{"compound": "monoclinic InSe", "space_group": "C2/m", "method": "PBE+D3(BJ)", "cell volume per atom [Å³/atom]": 25.7}
{"compound": "Co₂SbAsS₂", "space_group": "P2₁", "system": "(0 0 1) slab, film thickness 5.7 Å", "method": "PBE", "surface energy γ [J m⁻²]": 0.71}
{"compound": "BaSrHf₂O₆", "space_group": "Cmmm", "method": "MACE-MPA-0 (machine-learned potential)", "bulk modulus B0 [GPa]": 154}
{"compound": "Cd₂ZnTe₃", "space_group": "I4̄m2", "system": "Cu_Zn defect, 1 out of 5", "method": "SevenNet-l3i5 (machine-learned potential)", "substitutional energy [eV]": 0.86}
{"compound": "Ru2GeSi", "space_group": "P21", "method": "PBE", "formation energy from the elements [eV/atom]": -0.43}
{"compound": "zinc-blende InSb", "space_group": "F-43m", "system": "(110) surface, 9.4 Å film", "method": "SevenNet-0 (machine-learned potential)", "surface energy γ [J m⁻²]": 0.32}
{"compound": "Hf2ZrCN2", "space_group": "P3m1", "system": "Ti substituting for Hf (next to 3 C and 3 N), 1 in 8", "method": "PBEsol", "mean density of states in a window of roughly ±0.4 eV centred on EF [states/eV per atom]": 0.285}
{"compound": "ZrO₂", "space_group": "P4₂/nmc", "system": "(1 0 0) slab, film thickness 10.8 Å", "method": "PBEsol", "IP [eV]": 5.82}
{"compound": "CdPdO2", "space_group": "Pmna", "system": "(110) surface, 3.5 Å film", "method": "LDA", "electron affinity χ [eV]": 5.31}
{"compound": "cadmoselite (CdSe)", "method": "PBEsol", "unit-cell parameter a [Å]": 4.302, "c lattice constant [Å]": 7.021, "ρ [g/cc]": 5.648, "average nearest-neighbor distance [Å]": 2.633, "shortest interatomic distance d_min [Å]": 2.633, "observed": "a = 4.3, c = 7.007 Å (wurtzite), density 5.66 g/cm³ (cadmoselite, wurtzite type, X-ray density)"}
{"compound": "GaAlAsSb", "space_group": "P3m1", "system": "(112̄0) slab, film thickness 4.2 Å", "method": "LDA", "electron affinity χ [eV]": 3.77}
{"compound": "LuGaO3", "space_group": "C2/m", "method": "PBEsol", "unit-cell parameter a [Å]": 13.12, "cell length b [Å]": 3.288, "c lattice constant [Å]": 6.082, "ρ [g/cc]": 7.549, "average nearest-neighbor distance [Å]": 1.909, "lattice parameter β (conventional cell) [°]": 101.1, "observed": "LuGaO3 (phase not stated): density 8.8 g/cm³"}
{"compound": "PtNiTe₂", "space_group": "P3̄m1", "system": "(101̄0) slab, film thickness 14.5 Å", "method": "PBE", "mean density of states in a window of roughly ±0.2 eV centred on EF [states/eV per atom]": 0.654}
{"compound": "ordered In₀.₅Al₀.₅N", "space_group": "P3m1", "system": "(112̄0) slab, film thickness 8.3 Å", "method": "PBE+D3", "IP [eV]": 5.27}
{"compound": "antiperovskite Fe₃ZnC", "method": "PBE", "cell volume per atom [Å³/atom]": 10.7}
{"compound": "W₃S₄Se₂", "space_group": "Cm", "method": "r²SCAN+D3(BJ)", "average electron effective mass [mₑ]": 0.57}
{"compound": "Ni", "space_group": "Fm3̄m", "system": "Ru_Ni defect, 1 out of 27", "method": "SCAN", "remark": "doubtful", "net spin magnetization integrated over the cell [μB]": 20.21}
{"compound": "Li₂PdO₂", "space_group": "Immm", "system": "(0 1 0) slab, film thickness 7.6 Å", "method": "HSE06@PBE", "electron affinity χ [eV]": 2.69}
{"compound": "MgSnN₂", "space_group": "R3m", "system": "(112̄0) slab, film thickness 6.8 Å", "method": "PBEsol", "surface energy γ [J m⁻²]": 1.43}
{"compound": "La₃TiO₆", "space_group": "P6̄2m", "method": "PBEsol", "net spin moment [μ_B/atom]": 0.07}
{"compound": "CaF₂", "system": "(111)-cut slab, ~13 Å thick", "method": "PBEsol", "computed bandgap [eV]": 6.64}
{"compound": "TiMoAl₆", "space_group": "C2/m", "system": "Pb_Mo defect, 1 out of 6", "method": "r²SCAN+rVV10", "remark": "doubtful: it includes the strain energy of another functional's geometry", "substitutional energy [eV]": 4.75}
{"compound": "ordered Ba₀.₈Sr₀.₂", "system": "(100)-cut slab, ~11 Å thick ({210} of the parent cubic lattice), outermost Ba replaced by Ca", "method": "revPBE", "work function φ [eV]": 1.07}
{"compound": "HgSO₄", "space_group": "Pmn2₁", "system": "(1 0 0) slab, film thickness 13.1 Å", "method": "PBE", "IP [eV]": 7.54}
{"compound": "Ca2N", "space_group": "R-3m", "system": "(11-20) surface, 8.9 Å film", "method": "LDA", "work function φ [eV]": 2.58, "observed": "Ca2N (R-3m): work function 3.5 eV (photoemission)"}
{"compound": "NaNbO₃", "system": "(101̄1)-cut slab, ≈9 Å thick, O → Se substitution at the outermost O sites", "method": "PBEsol", "electron affinity χ [eV]": 3.80}
{"compound": "SnGeSi₂O₈", "space_group": "P1", "method": "SevenNet-l3i5 (machine-learned potential)", "formation energy from the elements [eV/atom]": -2.10}
{"compound": "LaPt2Si2", "space_group": "I4/mmm", "system": "neutral Si interstitial, 25-atom cell, from the pure elements", "method": "PBEsol", "energy of formation [eV]": 3.18}
{"compound": "B2 KCl", "space_group": "Pm3̄m", "system": "(1 1 0) slab, film thickness 7.9 Å", "method": "r²SCAN", "average nearest-neighbor distance [Å]": 3.239, "distance between the top and bottom atomic planes of the slab [Å]": 5.339, "shortest interatomic distance d_min [Å]": 3.214}
{"compound": "GeSi₂", "space_group": "P1̄", "method": "LAK", "computed largest energy gap near the Fermi level [eV]": 1.048, "computed energy of the lowest unoccupied state relative to the highest occupied state [eV]": 1.048}
{"compound": "TiNbSi₄", "space_group": "F222", "system": "(1 1 0) slab, film thickness 8.3 Å", "method": "PBEsol", "surface energy γ [J m⁻²]": 2.66}
{"compound": "Cu₂NiSnSe₄", "space_group": "I4̄", "system": "Al_Sn defect, 1 out of 4", "method": "PBEsol", "mean density of states in a window of roughly ±0.4 eV centred on EF [states/eV per atom]": 0.618}